Calculated properties

r2SCAN+SOC run on Ti3AlC (Pm-3m), Ga substituting for Ti, 1 in 24 finished: density of states within about 0.4 eV of the Fermi level = 0.636 states/eV per atom
PBEsol run on ScNb2Si2 (P4/mbm), neutral Nb-on-Sc antisite, 30-atom cell, from the pure elements finished: formation energy = 0.24 eV
BEEF-vdW run on V₅Mn₆Ge (Cmmm) (remark: doubtful: the result may owe much to the strain of another method's geometry) finished: largest spin moment on one atom = 1.224 μB
PBEsol run on La₅As₄S (110) (I4/mmm), t_film = 12.1 Å finished: density of states within about 0.2 eV of the Fermi level = 0.245 states/eV per atom
WC run on WMn₂Si (110) (Fm3̄m), t_film = 8.1 Å finished: magnetic moment = 0.34 μB/atom
PBEsol run on MgLa₂Co₂ (010) (Immm), t_film = 5.7 Å finished: density of states within about 0.2 eV of the Fermi level = 0.820 states/eV per atom
r2SCAN run on YSc2Hf3N6 (C2/m), neutral Hf-on-Sc antisite, 36-atom cell, from the pure elements finished: formation energy = 0.82 eV
HSE06 run on scheelite-type HfGeO₄ (101), t_film = 4.4 Å finished: ionization potential = 8.11 eV
HISS run on In₄PAs₃ (P222₁) finished: theoretical widest gap near the Fermi level = 1.059 eV, theoretical gap between filled and empty levels = 1.059 eV
r2SCAN run on VAsTe (Immm) finished: magnetic moment = 0.34 μB/atom
MACE-MPA-0+D3(BJ) (machine-learned potential) run on Ga₉NAs₈ (P31m), neutral vacancy on the Ga sublattice (VGa) (site 2 of 4), 36-atom supercell, referenced to the pure elements finished: formation energy = 2.35 eV
TPSS run on CoPd (P-6m2) finished: density of states within about 0.4 eV of the Fermi level = 1.088 states/eV per atom, spin polarisation near the Fermi level = -72.74 %, largest spin moment on one atom = 1.932 μB [lab value: Co0.5Pd0.5 (alloy, Fm-3m): ordered moment = 1.97 μB (for Co, magnetic diffuse neutron scattering)]
r2SCAN+D3(BJ) run on TiS2 (P63mc), sheet, 5 layers (remark: doubtful) finished: ionization potential = 6.08 eV
r2SCAN run on Mg₂AlGa₃Ge₂N₈ (Cm) finished: electron effective mass = 0.19 m_e
GAM run on BaAgZn₂ (R3m), neutral Zn-on-Ag antisite (ZnAg), simulation box of 32 atoms finished: density of states within about 0.4 eV of the Fermi level = 0.613 states/eV per atom
CAM-B3LYP run on CuGaCl₂I₂ (P1), neutral vacancy on the Ga sublattice (VGa), simulation box of 36 atoms finished: net spin moment of the cell = 1 μB, largest spin moment on one atom = 0.523 μB